DFT results

CoWP (space group Pnma), +2.4% biaxial strain in the (001) plane by DFT-PBEsol -> D(E) averaged from about 0.4 eV below to about 0.4 eV above E$_{F}$ 0.625 states/eV per atom
Mg$_{4}$TeO$_{7}$ (space group F$\bar{4}$3m), (001) in-plane biaxial strain of -2.4% by PET-OMat-S (machine-learned potential) -> mean atomic volume 13 Å^3/atom
hafnium zirconium niobium oxide HfZr$_{2}$NbO$_{8}$ (space group P$\bar{4}$m2), +2% uniaxial deformation along [100] by DFT-PBEsol -> computed VBM–CBM gap 0.0 eV
tantalum(IV) selenide (TaSe$_{2}$) (space group R$\bar{3}$m) by PBE+D3(BJ) -> D(E) averaged from about 0.2 eV below to about 0.2 eV above E$_{F}$ 0.523 states/eV per atom, ⟨v$_{F}$⟩ 5.319 10⁵ m/s, unscreened plasma energy averaged over polarisation directions 4.473 eV, free-carrier plasma energy in the ab plane 5.233 eV, intraband plasma frequency ω$_{p}$ (E ∥ c) 2.291 eV, ⟨ρλ⟩ (orientational average) 14.28 10⁻¹⁶ Ω m² [expt.: TaSe2 (P63/mmc): plasma energy = 0.746 eV (single crystal, along c, polarised reflectivity)]
orthorhombic barium metatitanate, +4.5% axial strain along [100] at fixed cross-section by GW (G0W0 from PBE) -> computed VBM–CBM gap 3.9 eV [expt.: unstrained BaTiO3 (P4mm): band gap = 3.2 eV]
In5P2As3 (space group C2) by DFT-PBEsol -> computed VBM–CBM gap 0.0 eV [expt.: In5P2As3 (alloy, F-43m): band gap = 0.79 eV (film, 77 K, photoluminescence)]
ζ′-Au$_{5}$Sn by DFT-PBE -> cell length a 5.175 Å, unit-cell edge length c 14.65 Å, crystal density 16.17 g/cm^3, average nearest-neighbor distance 2.947 Å [expt.: a = 5.092, c = 14.333 Å (diffraction), density = 17.08 g/cm³ (ζ', hcp)]
manganese thiophosphate (MnPS$_{3}$), sheet by DFT-PBEsol (remark: not the ground state) -> IP 5.3 eV
ordered ScIn$_{0.5}$Ga$_{0.5}$O$_{3}$ (space group R3), -3% uniaxial deformation along [0001] by DFT-PBE (remark: doubtful) -> directionally averaged hole effective mass (harmonic mean) 1.348 m₀
EuCd2As2 (space group P-3m1) by DFT-PBE -> mean atomic volume 26 Å^3/atom
intermetallic NaAg$_{2}$ (space group Fd$\bar{3}$m) by MACE-MPA-0 (machine-learned potential) -> polycrystalline longitudinal sound velocity 3.330 km/s, polycrystalline transverse sound velocity 1.824 km/s, Θ$_{D}$ (elastic) 216.1 K [expt.: Debye temperature = 233 K (polycrystal, calorimetric, low-temperature heat capacity)]
NaBr$_{2}$F (space group P4/mmm) by DFT-PBEsol -> directionally averaged hole effective mass (harmonic mean) 1.124 m₀
titanium vanadium niobium oxide TiV$_{2}$NbO$_{8}$ (space group Cmmm) by DFT-PBEsol -> ΔH$_{f}$ -2.7 eV/atom
niobium(IV) oxide (NbO$_{2}$) (space group I4$_{1}$/amd), (110) in-plane biaxial strain of -1.5%, no out-of-plane cell relaxation by DFT (LDA) -> computed VBM–CBM gap 0.0 eV [expt.: unstrained NbO2 (I41/a): band gap = 0.88 eV]
ordered CdS$_{0.5}$Se$_{0.5}$ (space group R$\bar{3}$m) by DFT-PBE -> crystal density 6.261 g/cm^3, average nearest-neighbor distance 2.796 Å, cell length a 3.975 Å, unit-cell edge length c 19.53 Å, mean distance between the cadmium site and the 6 closest atoms 2.814 Å
ordered Si$_{0.5}$Ge$_{0.5}$ (space group P3m1), (10$\bar{1}$0) in-plane biaxial strain of +1% by DFT-PBEsol -> mean atomic volume 22 Å^3/atom